Computed values

ordered Sc₀.₂In₀.₆Al₀.₂N in No. 160 was studied in HSE06, where its calculated largest spacing between adjacent energy levels near the Fermi level equals 1.451 eV and its calculated energy gap between occupied and unoccupied states equals 1.451 eV. Within HSE06@PBE, a neutral S-on-Se antisite in ordered GaSe₀.₂₅S₀.₇₅ in No. 156 (cell size N_atoms = 32) is found to have a calculated largest spacing between adjacent energy levels near the Fermi level of 2.133 eV and a calculated energy gap between occupied and unoccupied states of 2.133 eV. A neutral O vacancy (next to 2 Fe and 1 Sb) in FeSbO₄ in No. 22 (cell size N_atoms = 36) was studied in GGA-PBE, where its calculated largest spacing between adjacent energy levels near the Fermi level equals 0.549 eV and its calculated energy gap between occupied and unoccupied states equals 0.549 eV. Within HSE03, As substituting for P in BP in I-4m2 (under +1.6% of biaxial strain in the (001) plane, 1 in 16) is found to have a calculated largest spacing between adjacent energy levels near the Fermi level of 1.544 eV and a calculated energy gap between occupied and unoccupied states of 1.544 eV. When undoped BP (phase not stated) is measured, the band gap is 2.1 eV (indirect, approximate). Within GGA-PBEsol, a neutral Zn interstitial in Zn2SSe in P-4m2 (32-atom cell) is found to have a calculated largest spacing between adjacent energy levels near the Fermi level of 0.870 eV and a calculated energy gap between occupied and unoccupied states of 0.000 eV. HfZr3O8 in I-42m was studied in PBE0, where its calculated largest spacing between adjacent energy levels near the Fermi level equals 6.584 eV and its calculated energy gap between occupied and unoccupied states equals 6.584 eV. SnSSe in No. 156 was studied in PBE+D3(BJ), where its calculated largest spacing between adjacent energy levels near the Fermi level equals 0.588 eV and its calculated energy gap between occupied and unoccupied states equals 0.588 eV. Measurements on SnSSe (alloy, P-3m1) find a band gap of 1.59 eV (nanostructure, diffuse reflectance). A Ga atom occupying a Si lattice site (site 1 of 4) in HfSiC₂ in No. 8 (sublattice concentration 1/12) was studied in GGA-PBE, where its calculated largest spacing between adjacent energy levels near the Fermi level equals 0.759 eV and its calculated energy gap between occupied and unoccupied states equals 0.000 eV. Within GGA-PBEsol, a neutral Pb vacancy in tetragonal perovskite PbTiO₃ ((001)-oriented, in-plane biaxial strain of +0.5%, supercell size 30 atoms) is found to have a calculated largest spacing between adjacent energy levels near the Fermi level of 1.952 eV and a calculated energy gap between occupied and unoccupied states of 0.000 eV. A neutral Mg vacancy in ordered MgS₀.₅Se₀.₅ in No. 166 (cell size N_atoms = 28) was studied in r²SCAN, where its calculated largest spacing between adjacent energy levels near the Fermi level equals 2.778 eV and its calculated energy gap between occupied and unoccupied states equals 0.000 eV. Within PBE+D3, a neutral C vacancy (site 3 of 4) in SnSi5C6 in R3 (24-atom cell) is found to have a calculated largest spacing between adjacent energy levels near the Fermi level of 1.363 eV and a calculated energy gap between occupied and unoccupied states of 0.000 eV. Zn2SiO4 in I-42d was studied in PBE+D3(BJ), where its calculated largest spacing between adjacent energy levels near the Fermi level equals 2.861 eV and its calculated energy gap between occupied and unoccupied states equals 2.861 eV. Experiment gives Zn2SiO4 (willemite, R-3) a band gap of 5.4 eV. Within PBEsol+D3(BJ), a neutral Ca-on-Ba antisite in ordered Ba₀.₇₅Ca₀.₂₅H₂ in No. 221 (cell size N_atoms = 48) is found to have a calculated largest spacing between adjacent energy levels near the Fermi level of 0.359 eV and a calculated energy gap between occupied and unoccupied states of 0.359 eV. Within HSE06@PBE, a neutral Mg-on-Sn antisite (site 1 of 3) in MgSnO₂ in No. 6 (cell size N_atoms = 24) is found to have a calculated largest spacing between adjacent energy levels near the Fermi level of 2.244 eV and a calculated energy gap between occupied and unoccupied states of 2.244 eV. A neutral O vacancy (3-fold site) in M'-type YTaO₄ (cell size N_atoms = 24) was studied in HSE06@PBE, where its calculated largest spacing between adjacent energy levels near the Fermi level equals 3.561 eV and its calculated energy gap between occupied and unoccupied states equals 2.132 eV. In experiments on YTaO4 (P2/c), the optical gap is 5.1 eV (at an unstated temperature, from absorption and luminescence, on a powder). Sn3GeO8 in C2/m was studied in r²SCAN+rVV10, where its calculated largest spacing between adjacent energy levels near the Fermi level equals 1.814 eV and its calculated energy gap between occupied and unoccupied states equals 1.814 eV. alpha-Ga₄GeO₈ in No. 12 was studied in LDA, where its calculated largest spacing between adjacent energy levels near the Fermi level equals 2.118 eV and its calculated energy gap between occupied and unoccupied states equals 2.118 eV. Within WC, a F atom occupying an O lattice site (next to 2 Al) in ScAlO₃ in No. 155 (doped with 16.7% fluorine) is found to have a calculated largest spacing between adjacent energy levels near the Fermi level of 3.585 eV and a calculated energy gap between occupied and unoccupied states of 0.112 eV. Within mBJ, Na₂LiGaAs₂ in No. 64 is found to have a calculated largest spacing between adjacent energy levels near the Fermi level of 1.737 eV and a calculated energy gap between occupied and unoccupied states of 1.737 eV. An I atom occupying a S lattice site in ordered MoS₀.₅Se₁.₅ in No. 156 (sublattice concentration 1/4) was studied in MS2, where its calculated largest spacing between adjacent energy levels near the Fermi level equals 0.622 eV and its calculated energy gap between occupied and unoccupied states equals 0.000 eV. ordered GaSe₀.₇₅S₀.₂₅ in No. 156 was studied in PBE+D4, where its calculated largest spacing between adjacent energy levels near the Fermi level equals 0.833 eV and its calculated energy gap between occupied and unoccupied states equals 0.833 eV. S substituting for Cl (site 4 of 4) in HfTiCl8 in P2 (1 in 24) was studied in PBE+D3(BJ), where its calculated largest spacing between adjacent energy levels near the Fermi level equals 1.234 eV and its calculated energy gap between occupied and unoccupied states equals 0.743 eV. Within GGA-PBE, ordered Mg₂Ge₀.₅Si₀.₅O₄ in No. 156 is found to have a calculated largest spacing between adjacent energy levels near the Fermi level of 3.756 eV and a calculated energy gap between occupied and unoccupied states of 3.756 eV. Within LDA, Sr2GaVO6 in Fm-3m is found to have a calculated largest spacing between adjacent energy levels near the Fermi level of 1.308 eV and a calculated energy gap between occupied and unoccupied states of 1.308 eV. Within HSE06, a N atom occupying an O lattice site (site 2 of 3) in Mg₃Zn₂HgO₆ in No. 5 (sublattice concentration 1/18) (remark: doubtful) is found to have a calculated largest spacing between adjacent energy levels near the Fermi level of 1.816 eV. As substituting for Ge (next to 4 Ge) in Ge2Si in Imma (1 in 20) was studied in GFN1-xTB (tight binding), where its calculated largest spacing between adjacent energy levels near the Fermi level equals 0.248 eV and its calculated energy gap between occupied and unoccupied states equals 0.000 eV. TiSiC₂ in No. 160 was studied in HSE03, where its calculated largest spacing between adjacent energy levels near the Fermi level equals 1.918 eV and its calculated energy gap between occupied and unoccupied states equals 1.918 eV. Within HSE03, a neutral Si vacancy (site 1 of 2) in ordered Si₀.₅Sn₀.₂₅Ge₀.₂₅O₂ in No. 35 (cell size N_atoms = 24) is found to have a calculated largest spacing between adjacent energy levels near the Fermi level of 2.753 eV, a calculated energy gap between occupied and unoccupied states of 0.052 eV, a net spin magnetisation per cell of 4 Bohr magnetons and a largest on-site spin moment of 0.563 Bohr magnetons. A neutral Cd-on-Zn antisite in ordered Cd₀.₅Zn₀.₅SiO₃ in No. 146 (cell size N_atoms = 40) was studied in GGA-PBEsol, where its calculated largest spacing between adjacent energy levels near the Fermi level equals 2.965 eV and its calculated energy gap between occupied and unoccupied states equals 2.965 eV. Within PBE+D3, As substituting for S in CuBiSCl2 in Cmcm (1 in 6) (remark: doubtful: the moment doesn't fit the electron count, so bands are partly filled on this k-mesh) is found to have a calculated largest spacing between adjacent energy levels near the Fermi level of 0.703 eV and a calculated energy gap between occupied and unoccupied states of 0.000 eV. In experiments on undoped CuBiSCl2 (orthorhombic Cmcm), the band gap is 1.25 eV (powder, UV-vis-NIR diffuse reflectance). P substituting for Se in WSSe in P-3m1 (1 in 8) was studied in MS2, where its calculated largest spacing between adjacent energy levels near the Fermi level equals 0.819 eV and its calculated energy gap between occupied and unoccupied states equals 0.000 eV. In experiments on WSSe (P3m1), the optical gap is 1.84 eV (film, 1 layer, photoluminescence band centre). Within GGA-PBE, a neutral O interstitial in GaAlO₃ in No. 8 (cell size N_atoms = 30) is found to have a calculated largest spacing between adjacent energy levels near the Fermi level of 3.267 eV and a calculated energy gap between occupied and unoccupied states of 3.267 eV. In experiments on GaAlO3 (alloy, R-3c), the band gap is 6.45 eV (film, XPS energy-loss onset).